Simulation summary

formula  space group  system  theory  remark  result  expt.
TaMoN  P4/nmm  -  BEEF-vdW  -  formation energy -0.7 eV per atom  -
monoclinic WMo3N4  #12  ε_[001] = +1%, uniaxial  GGA-PBEsol  -  volume 10 Å³ per atom  -
trigonal NaAgCdSeS  #156  -  vdW-DF2  -  volume 26 Å³ per atom  -
AgNiI4  C2  -  SOGGA11  -  magnetic moment 0.0 μB per atom  -
tetragonal Cu5Zn4Sn  #123  -  GGA-PBEsol  -  lowest optical phonon at the zone centre (negative if imaginary) 42.92 cm⁻¹  -
rhombohedral In2Al5P5Sb2  #160  +3% strain along [11-20], no Poisson relaxation  PET-OMat-S (machine-learned potential)  -  energy relative to the unstrained cell 7.206 meV/atom; uniaxial stress, positive in tension 3.044 GPa  -
akimotoite (magnesium metasilicate)  #148  (11-20) biaxial strain, ε = +1.5%  r²SCAN  -  volume 9 Å³ per atom  unstrained MgSiO3 (R-3): volume = 8.75 Å³/atom (diffraction)
SiGeS4  I-4  -2% biaxial strain in the (100) plane  HSE  -  volume 23 Å³ per atom  -
Ca2Ti2SnO8  C2/m  -1.5% uniaxial strain along [001]  mBEEF  -  calculated smallest direct gap 3.695 eV  -
NbAlCo  P63/mmc  on the lattice of NbRuCo  GGA-PBEsol  -  magnetic moment 0.0 μB per atom  -
tetragonal TaPt3  #139  -  GGA-PBEsol  -  bulk modulus 290 GPa  -
monoclinic Sr5CaO6  #12  (010) biaxial strain, ε = -2%  HSE  -  calculated smallest direct gap 4.861 eV; energy relative to the unstrained cell 9.537 meV/atom; mean in-plane stress, positive in tension -4.181 GPa  -
V2TaGe6  C222  -  MACE-MPA-0 (machine-learned potential)  -  bulk modulus 170 GPa  -
monoclinic Na2YLaTe4  #10  -  r²SCAN-L  doubtful  electron effective mass 0.54 electron masses  -
monoclinic lanthanum oxyorthosilicate  #15  (001) biaxial strain, ε = -3%  PET-OMat-S (machine-learned potential)  -  energy relative to the unstrained cell 13.16 meV/atom; mean in-plane stress, positive in tension -4.027 GPa  -
tetragonal Hf4Fe3Co  #123  -  vdW-DF-cx  -  magnetic moment 0.1 μB per atom  -
monoclinic Bi2Si2O7  #12  (001) biaxial strain, ε = +1%  DFT-LDA  -  electron effective mass 0.80 electron masses  -
Cd3Mg3SSe5  Cm  -  r²SCAN  -  volume 27 Å³ per atom  -
Cu7Ag  P-6m2  -0.75% biaxial strain in the (10-10) plane  PBEsol+D3  -  calculated band gap 0.0 eV  -
monoclinic Ga5InN6  #10  -  GGA-PBEsol  -  volume 10 Å³ per atom  -
rhombohedral SrZnAsH  #166  -  MACE-MPA-0 (machine-learned potential)  -  formation energy -0.7 eV per atom  -
hexagonal Gd2O3  P-3m1  +1.5% biaxial strain in the (10-10) plane, other dimensions held  SOGGA11  -  magnetic moment 2.8 μB per atom  -
monoclinic In3Te2S2  #12  -  MACE-MPA-0 (machine-learned potential)  -  formation energy -0.4 eV per atom  -
monoclinic CoCr2Se4  #12  (001) biaxial strain, ε = +1.5%  GGA-PBEsol  -  longest distance from Se to its first shell of neighbours 2.568 Å; strain normal to the (001) plane -1.156 %  -
tetragonal TaW4Cr4  #139  (001) biaxial strain, ε = +1%  HSE  -  calculated band gap 0.0 eV  -
trigonal RuNi4Al5  #156  at a pressure of 2 GPa  GGA-PBEsol  -  calculated band gap 0.0 eV  -
cubic IrRhZnGa  #216  -  GGA-PBEsol  -  density of states within about 0.2 eV of the Fermi level 0.249 states/eV per atom; mean Fermi velocity 8.981 10⁵ m/s; shear modulus (Hill average) 100.4 GPa; Young's modulus (Hill average) 263.1 GPa; elastic constant C11 336.8 GPa; elastic constant C12 177.2 GPa  -
trigonal Cd2Mg2Se3Te  #156  -  PET-MAD-S 1.6 (machine-learned potential)  -  lowest optical phonon at the zone centre (negative if imaginary) 29.60 cm⁻¹  -
NaScW2O8  P-3m1  -  PET-OMAD-S (machine-learned potential)  -  elastic constant C44 12.24 GPa; Poisson's ratio (Hill average) 0.315; longitudinal speed of sound in a polycrystal 3.611 km/s; transverse speed of sound in a polycrystal 1.878 km/s; elastic Debye temperature 249.5 K  -
trigonal NbWCN  #156  at a pressure of 12 GPa  LAK  -  calculated band gap 0.0 eV  -
tetragonal Pb4HgS3Se2  #107  -  r²SCAN  -  formation energy -0.5 eV per atom  -
monoclinic Sr4MgZn3Ge4  #15  -  r²SCAN  -  density of states within about 0.4 eV of the Fermi level 0.192 states/eV per atom; energy relative to the Imm2 order -1.342 meV/atom  -